First-principles data

formula, symmetry, case, lab value, theory, remark, result
CaMnSSe, #8, +0.8% [100] uniaxial strain, -, GGA-PBE, -, computed band gap 0.8 eV
wurtzite GaN, P63mc, -, volume 11.52 Å³/atom (diffraction), PBE+D3(BJ), -, cell volume per atom 12 Å^3/atom
B1 AsGa, -, -, AsGa (F-43m): volume 22.59 Å³/atom (diffraction), GGA-PBE, -, cell volume per atom 20 Å^3/atom
Al₃LuO₆, #146, (11-20) in-plane biaxial strain of +0.75%, -, GGA-PBE, doubtful, hole effective mass m_h* harmonically averaged over directions 2.424 mₑ
B₃O₆Sc, #5, -, -, MACE-MPA-0 (machine-learned potential), -, lowest optical-branch frequency at the BZ center (negative for an imaginary mode) 130.7 cm^-1
Ge₂NiPd₃Si₂, #6, -, -, LDA, doubtful: it includes the strain energy of another functional's geometry, formation energy -0.5 eV/atom
O₂Si, #70, -, -, BLYP, -, hole effective mass m_h* harmonically averaged over directions 2.463 mₑ
NZr, #216, -, -, r²SCAN, without LO-TO splitting, top zone-centre optical mode 475 cm^-1
trigonal BaSi₂, #164, -, -, PET-OMat-S (machine-learned potential), -, Hill-averaged shear modulus G_H 29.67 GPa; Hill-averaged Young's modulus 74.03 GPa; elastic stiffness constant C11 93.87 GPa; elastic stiffness constant C12 30.82 GPa; elastic stiffness constant C13 35.63 GPa; elastic stiffness constant C33 58.10 GPa
O₆Si₂Ti, #5, -, -, r²SCAN, -, "lowest optical-branch frequency at the BZ center (negative for an imaginary mode) 89.37 cm^-1; mean high-frequency relative permittivity 2.770; n_avg (long-wavelength limit, mean over directions) 1.664"
CN₃Zr₆, #146, (0001) in-plane biaxial strain of -4.5%, -, PET-MAD-S 1.6 (machine-learned potential), -, cell volume per atom 14 Å^3/atom
Al₄BGaN₆, #8, under 6 GPa, -, PET-OMat-S (machine-learned potential), -, cell volume per atom 10 Å^3/atom
LaBiGa2O6, P-3m1, -, -, GGA-PBEsol, -, cell volume per atom 14 Å^3/atom
InGa3O6, Cm, -, -, MACE-MPA-0 (machine-learned potential), -, cell volume per atom 12 Å^3/atom
Al₃As₂GaSb₂, #42, -, -, LAK, -, computed direct band gap 1.168 eV
Br₆Ca₂Pb, #164, -, -, LAK, -, hole effective mass m_h* harmonically averaged over directions 0.975 mₑ